Calculated properties

1. SmGa [Cmcm]: r2SCAN meta-GGA calculated density 7.20 g/cm^3, decomposition energy (negative if stable) -27 meV per atom, DOS at the Fermi level 0.69 per eV per atom
2. ScO [Pmmn], (101) surface: r2SCAN meta-GGA workfunction 3.22 eV
3. (20-21) Mg5NbRh6 surface [P-3m1]: r2SCAN meta-GGA surface formation energy 1.99 J/m²
4. Ba4CeMn3O12 [R-3m], (01-12) surface: r2SCAN meta-GGA ΔE_H* (anion site) -0.96 eV
5. Mg9Cd7O16 [P-1], no spin: r²SCANh calculated band gap 3.13 eV
6. Sc2CuSi2 [P4/mbm]: r2SCAN meta-GGA mean E_vac for a set of vacancies 1.92 eV
7. TiGe2O6 [C2/c]: r²SCAN+rVV10 B0 97 GPa
8. Sc4Te4Se [C2/m]: r2SCAN meta-GGA calculated density 5.36 g/cm^3, decomposition energy (negative if stable) 37 meV per atom, cohesion energy 4.59 eV atom⁻¹, DOS at the Fermi level 0.46 per eV per atom
9. (201) Zr5Mo surface [C2/m]: r2SCAN meta-GGA surface formation energy 1.71 J/m²
10. NdNiGa [Pnma]: r2SCAN meta-GGA calculated density 7.99 g/cm^3, decomposition energy (negative if stable) -8 meV per atom, DOS at the Fermi level 0.63 per eV per atom
11. vacancy-ordered double perovskite Rb2ZrCl6 [Fm-3m]: r²SCAN+rVV10 mean atomic volume 28.2 Å^3/atom; vs lab value: volume = 29.29 Å³/atom (diffraction)
12. Ba2LaNbO6 [C2/m]: r²SCAN+rVV10 net magnetization 0.00 μB per atom